Within PBEsol, a (100)-oriented slab of BaYb₂NiO₅ (barium ytterbium nickel oxide) (about 7 Å thick, with platinum in place of the outermost nickel) (remark: doubtful) is found to have a magnetic moment per atom of 0.2 Bohr magnetons per atom.
Within PBEsol, a (110) slab of FeCoPd₄ intermetallic (P4/mmm, #123) (7.6 Å thick film) is found to have a magnetic moment per atom of 1.1 Bohr magnetons per atom.
Fe₃Co₅ intermetallic (P3m1, #156) was studied in r²SCAN, where its magnetic moment per atom equals 2.1 Bohr magnetons per atom.
Within HSE06, WTi₃O₈ (tungsten titanium oxide) (Immm, #71) is found to have a magnetic moment per atom of 0.2 Bohr magnetons per atom.
Within r²SCAN, a (110) slab of MgNbCo₂ intermetallic (Fm3̄m, #225) (4.2 Å thick film) is found to have a magnetic moment per atom of 0.3 Bohr magnetons per atom.
Within r²SCAN, Ba₂La₂CoTe₂O₁₂ (R3̄, #148) is found to have a magnetic moment per atom of 0.2 Bohr magnetons per atom. When Ba2La2CoTe2O12 (R-3) is measured, the saturation moment per atom is 0.1105 μB (powder, in a saturating field, 1.3 K, pulsed-field magnetisation).
Within HSE06, Fe2Pt2PdNi (Cm) is found to have a magnetic moment per atom of 1.5 Bohr magnetons per atom.
The (110) surface of V3Fe2 (P4/mmm) (4.1 Å film) was studied in r²SCAN (remark: doubtful), where its magnetic moment per atom equals 0.2 Bohr magnetons per atom.
Rb₂LiCrI₆ (rubidium lithium chromium iodide) (P3̄m1, #164) was studied in TASK, where its magnetic moment per atom equals 0.3 Bohr magnetons per atom.
Within PBEsol, EuMoO₄ (europium molybdenum oxide) (I4₁/a, #88) is found to have a magnetic moment per atom of 1.2 Bohr magnetons per atom.
Within HSE12s, a (001) slab of La₃FeC₃ (lanthanum iron carbide) (Cmcm, #63) (10.9 Å thick film) is found to have a magnetic moment per atom of 0.3 Bohr magnetons per atom.
A (112̄0)-oriented slab of FePt₂Au intermetallic (thickness t ≈ 8 Å) was studied in LDA, where its magnetic moment per atom equals 0.9 Bohr magnetons per atom.